First-principles data

1. tungstic oxide (Pm-3m), -2.4% uniaxial strain along [111]: DFT (PBEsol) mean atomic volume 13.7 A^3/atom; vs measured: unstrained WO3 (P21/c): volume 13.22 Å³/atom (diffraction)
2. double perovskite caesium silver indium bromide (Fm-3m): PET-OMAD-S (machine-learned potential) aggregate compressional wave velocity VP 2.860 km/s, aggregate shear-wave velocity VS 1.437 km/s, Debye temperature (elastic) 150.3 K
3. TiWN2 (Pmm2): DFT (PBE) (remark: doubtful: it includes the strain energy of another functional's geometry) enthalpy of formation -1.00 eV per atom
4. TiWSi4 (F222): LDA (VWN) electronic density of states near the Fermi level (within about 0.2 eV) 0.333 states/eV per atom